compound	space group	case	method	remark	result	measured
SnO	Pmn21	+2.4% shear strain between [100] and [001]	rev-vdW-DF2	doubtful: it relaxed to a cell whose proportions differ from the given one's by over 8%; without LO-TO splitting	ω_max(Γ) 440 cm⁻¹	-
LiFeHf2O6	R3	-	Hartree-Fock	-	total magnetic moment per atom 0.50 μB/atom	-
YMoN₃	Ama2	-	r2SCAN	-	harmonic average of the effective mass of holes over crystal directions 0.832 m_e	-
MgAs₂O₆	P3̄1m	-	HSE06	-	computed direct band gap 5.614 eV	-
TaWRu₄Ir₂	C2/m	-	LDA	-	formation energy per atom -0.28 eV per atom	-
Mo₃Ge	P4/mmm	-	WC	-	average DOS within approximately ±0.2 eV of the Fermi level 1.057 states/eV per atom; Fermi-surface average of vF 3.825 10⁵ m/s	-
BaPb₂Te₃	P3̄m1	in the BaSn₂Te₃ lattice	HSE06	-	frequency of the lowest Γ-point optical mode (negative values denote imaginary frequencies) 42.69 cm⁻¹	-
Mg₅TaO₆	C2/m	-	PBEsol	doubtful: a missing or small moment may come from starting with too little spin, or none	volume per atom 9.8 Å3/atom	-
MnO	R3m	on the lattice of CoO	PBEsol+SOC	-	average DOS within approximately ±0.4 eV of the Fermi level 0.313 states/eV per atom; highest spin magnetic moment among all atomic sites 3.728 μB; largest absolute orbital contribution to an atom's magnetic moment 0.002 μB	unstrained MnO (Fm-3m): ordered moment 5 μB (for Mn, neutron diffraction)
Sn₄SSe₂Te	P4mm	-	WC	doubtful: it includes the strain energy of another functional's geometry	formation energy per atom -0.38 eV per atom	-
VS₂	P4₂/mnm	-	HSE12s	-	computed electronic band gap 0.00 eV	-
FeNi2HgN	P4/mmm	on the lattice of FeNi2ZnN	LDA	-	computed electronic band gap 0.00 eV	-
Ni₅Au	P4/mmm	-	HSE06	doubtful	volume per atom 12.5 Å3/atom	-
Y₃TaO₇	Cmcm	-	r2SCAN	-	formation energy per atom -3.72 eV per atom	-
NiCu4	I4/m	-	PET-OMAD-S (machine-learned potential)	without LO-TO splitting	ω_max(Γ) 242 cm⁻¹	-
ordered In₀.₇₅Al₀.₂₅P	R3m	under +1.5% shear between [112̄0] and [0001]	PBEsol	doubtful	static relative permittivity 13.0	-
HP-Bi2O3	P31c	-0.8% biaxial strain in the (0001) plane	HSE06	-	volume per atom 16.1 Å3/atom	unstrained Bi2O3 (P-421c): volume 16.88 Å³/atom (diffraction)
V₃Re	Cmmm	-	r2SCAN	-	average DOS within approximately ±0.4 eV of the Fermi level 0.889 states/eV per atom	-
HfNbAsP	P-6m2	on the lattice of HfZrAsP	PBEsol	-	average DOS within approximately ±0.2 eV of the Fermi level 0.476 states/eV per atom	-
Pd₆AgAu₃Sn₂	Cm	-	AM05	doubtful: it includes the strain energy of another functional's geometry	enthalpy of mixing ΔH_mix from the Cmmm end members Pd₃Ag₂Sn and Pd₃Au₂Sn -3.625 meV per atom	-
YNi₂Zn₃	P6/mmm	-	SevenNet-l3i5 (machine-learned potential)	-	elastic constant C44 53.11 GPa; Poisson's ratio (Voigt–Reuss–Hill average) 0.339; polycrystalline P-wave velocity 5.087 km s⁻¹; speed of sound (shear waves, polycrystal) 2.513 km s⁻¹; Debye temperature (elastic) 335.2 K	-
Cd2Zn5S5Te2	R3m	-	Stillinger-Weber (force field)	-	frequency of the lowest Γ-point optical mode (negative values denote imaginary frequencies) 34.10 cm⁻¹	-
Li₅CuO₄	C2/m	(100) in-plane biaxial strain of -0.5%	HSE06	-	volume per atom 9.3 Å3/atom	-
ZrWVN₂	Cc	-	PBEsol	-	formation energy per atom -1.01 eV per atom	-
ZrTi₂O	Imma	-	r2SCAN	doubtful: the cells may differ in a second way, such as a distortion that only some of them made, so their differences needn't come from the stated change	volume per atom 14.9 Å3/atom	ZrTi2O (Cmmm): volume 15.04 Å³/atom (diffraction)
wurtzite InP	-	under +4.5% shear between [112̄0] and [0001]	AM05	without LO-TO splitting	ω_max(Γ) 323 cm⁻¹	unstrained InP (zinc blende, F-43m): highest zone-centre phonon 305 cm⁻¹ (single crystal, 300 K, Raman scattering)
NbLiCu4	F-43m	-	PBEsol	without LO-TO splitting	ω_max(Γ) 373 cm⁻¹	-
Ta2Se3	P21/m	-	MACE-MPA-0 (machine-learned potential)	without LO-TO splitting	ω_max(Γ) 240 cm⁻¹	-
FePd2Cu	P4/mmm	-0.75% uniaxial strain along [001]	PBEsol	-	volume per atom 13.1 Å3/atom	-
Mn₂AlB₂ MAB phase	-	-	LAK	-	average DOS within approximately ±0.2 eV of the Fermi level 0.564 states/eV per atom; spin polarization near the Fermi level -48.65 %; highest spin magnetic moment among all atomic sites 2.510 μB	ordered moment 0.71 μB (for Mn, 1.6 K, neutron powder diffraction)
BaTiSe₃	P4mm	-	MACE-MPA-0 (machine-learned potential)	-	formation energy per atom -1.43 eV per atom	-
NbW₃Ni₂Al₆	R3m	-	PBEsol	-	polycrystalline P-wave velocity 6.389 km s⁻¹; speed of sound (shear waves, polycrystal) 3.835 km s⁻¹; Debye temperature (elastic) 526.6 K	-